Simulation summary

r2SCAN+rVV10 predicts that Na2Hf3Cl8 [R-3m] (remark: doubtful: it includes the strain energy of another functional's geometry) has a formation enthalpy of -1.7 eV atom⁻¹.
PBE gives monoclinic Sr₄AsNbO₈ [C2/m, monoclinic] a formation enthalpy of -2.5 eV atom⁻¹.
r2SCAN gives hexagonal InAu₄Ge [P6̄m2, hexagonal] (remark: doubtful: it includes the strain energy of another functional's geometry) a formation enthalpy of 0.1 eV atom⁻¹.
optB88-vdW predicts that NbW3Se8 [Imm2] (remark: doubtful: it includes the strain energy of another functional's geometry) has a formation enthalpy of -0.6 eV atom⁻¹.
r2SCAN+rVV10 predicts that Mg2ZrSiO6 [R3] has a formation enthalpy of -3.2 eV atom⁻¹.
LDA gives Ni2SiGe [P4/mmm] a formation enthalpy of -0.2 eV atom⁻¹.
PET-OMat-S (machine-learned potential) gives tetragonal NiZrSi₂ [P4mm, tetragonal] a formation enthalpy of -0.5 eV atom⁻¹.
PBE+U predicts that monoclinic CoCr₂Na₃O₆ [C2/m, monoclinic] has a formation enthalpy of -2.0 eV atom⁻¹.
PBE gives tetragonal Sn₄O₅ [I4/m, tetragonal] a formation enthalpy of -1.0 eV atom⁻¹.
PBE predicts that hexagonal Nb₅HfN₆ [P6̄m2, hexagonal] has a formation enthalpy of -1.4 eV atom⁻¹.
PET-OMat-S (machine-learned potential) predicts that trigonal Ga₄N₃As [P3m1, trigonal] has a formation enthalpy of -0.2 eV atom⁻¹.
PBE gives hexagonal CuTi [P6̄m2, hexagonal] (remark: doubtful: it includes the strain energy of another functional's geometry) a formation enthalpy of 0.1 eV atom⁻¹. As measured, CuTi (P4/nmm) has a formation enthalpy of -22.2 kJ/mol (powder, calorimetry).